DFT results

Compound, Symmetry, Case, Method, Remark, Result, observed
InI (indium monoiodide), F-43m, -, r2SCAN, -, V/N 60.2 Å³/atom, InI (Cmcm): volume 37.35 Å³/atom (diffraction)
orthorhombic LaBCO, -, -0.8% isotropic strain within the (001) plane, CHGNet 0.3.0 (machine-learned potential), -, V/N 14.1 Å³/atom, -
Nb2S5, C2/m, -, LDA, doubtful: it includes the strain energy of another functional's geometry, ΔEf -0.66 eV atom⁻¹, -
BiTeF, P63mc, -, LDA, -, electron effective mass m* 0.25 m₀, -
SnKI2Br, Amm2, under 3 GPa pressure, PET-OMat-S (machine-learned potential), -, V/N 40.7 Å³/atom, -
Sc2PbB2O7, R32, +2% uniaxial deformation along [0001], r2SCAN, -, a-axis length 5.136 Å; c 26.67 Å; ρ 3.521 g/cm³; mean nearest-neighbour distance 1.611 Å; minimum first-shell coordination distance d_min of Pb 2.594 Å; longest Pb bond length in the first coordination shell 2.594 Å, -
SnPb4Se5, I4/mmm, "+2% (001) biaxial strain, out-of-plane dimension fixed", PET-OMAD-S (machine-learned potential), -, strain energy Es 8.914 meV/atom; mean in-plane stress (negative in compression) 2.403 GPa, -
Mg2GeSnO6, Cc, +0.5% biaxial strain in the (100) plane, r2SCAN, -, electron effective mass m* 0.39 m₀, -
Mo3Ta5, R32, -, LDA, -, V/N 16.8 Å³/atom, -
AlSc3YN5, R3m, -, MACE-MPA-0+D3(BJ) (machine-learned potential), -, V/N 11.2 Å³/atom, -
NiPtGe2, Pmc21, -2.4% uniaxial deformation along [010], r2SCAN, -, N(E) within ~0.2 eV of EF 0.242 states/eV per atom, -
monoclinic aluminum orthoniobate, -, +0.5% uniaxial deformation along [100], HSE06@PBE, -, computed smallest direct gap 5.858 eV, -
TaNbS5, Pmn21, -, PBE, -, V/N 32.1 Å³/atom, -
cubic perovskite lead(II) zirconate, -, under 6 GPa pressure, PBEsol, without LO-TO splitting, highest-frequency Γ mode without LO–TO splitting 604 1/cm, -
CoRh, P-6m2, -1% isotropic strain within the (0001) plane, LDA, -, magnetic moment 0.91 μ_B/atom, -
PtNi, R-3m, -, r2SCAN, -, N(E) within ~0.2 eV of EF 0.681 states/eV per atom; average electron speed at the Fermi level 5.222 10⁵ m/s; spin polarization near the Fermi level -49.41 %; largest on-site spin moment 0.984 Bohr magnetons, "Ni0.5Pt0.5 (alloy, Fm-3m): ordered moment 0.28 μB (for Ni, magnetic diffuse neutron scattering)"
Al2InN3, P3m1, -, PET-OMat-S (machine-learned potential), -, V/N 12.3 Å³/atom, -
NaHF2 (sodium acid fluoride), R-3m, -, r2SCAN, -, computed smallest direct gap 7.897 eV, -
Hf2BiKO6, I-42m, -, r2SCAN, -, V/N 13.5 Å³/atom, -
4H-carborundum, -, +0.75% isotropic strain within the (0001) plane, vdW-DF-C09, -, computed band gap Eg 2.17 eV, "unstrained SiC (4H, P63mc): band gap 3.2 eV (indirect)"
GaIn3N4, P3m1, -, PBEsol, -, V/N 14.5 Å³/atom, -
MoW2TaSe8, Pmm2, -, rev-vdW-DF2, -, ΔEf -0.64 eV atom⁻¹, -
AlScLa2O6, P4/mmm, under 2.5 GPa pressure, PET-MAD-S 1.6 (machine-learned potential), without LO-TO splitting, highest-frequency Γ mode without LO–TO splitting 750 1/cm, -
Li2PbTiSe4, Pmm2, -, PBEsol, -, V/N 21.8 Å³/atom, -
AlGaTi2, Cmmm, -1.5% isotropic strain within the (100) plane, PBE, -, V/N 15.7 Å³/atom, -
HgCdS2, P-4m2, -1.5% isotropic strain within the (001) plane, GW (G0W0@PBE), -, computed smallest direct gap 0.704 eV, -
Mn3Sn, P63/mmc, -, r²SCAN+rVV10, -, N(E) within ~0.2 eV of EF 0.952 states/eV per atom; spin polarization near the Fermi level -13.45 %; largest on-site spin moment 2.798 Bohr magnetons, "ordered moment 3 μB (for Mn, by neutron diffraction)"
SbFeNi2O6, R3, -2% isotropic strain within the (0001) plane, PBE, -, V/N 10.2 Å³/atom, -
AlGaInAs3, P3m1, -, r²SCAN+D3(BJ), -, electron effective mass m* 0.06 m₀, -
Sr2ScBiO6, C2/c, -, vdW-DF-cx, doubtful: it includes the strain energy of another functional's geometry, ΔEf -2.66 eV atom⁻¹, -
cuprite red copper oxide, -, -, PBE, doubtful, C11 122.8 GPa; C12 104.8 GPa; Voigt-Reuss-Hill Poisson ratio ν_VRH 0.465; aggregate compressional wave velocity VP 4.523 km s⁻¹, "C11 116.5 GPa (pulse-echo), C12 100.3 GPa (pulse-echo), Poisson's ratio 0.454 (single crystal, ultrasonic), longitudinal speed of sound 4.5 km/s (single crystal)"
InSc2N3, Immm, -, SevenNet-0+D3(BJ) (machine-learned potential), -, V/N 11.6 Å³/atom, -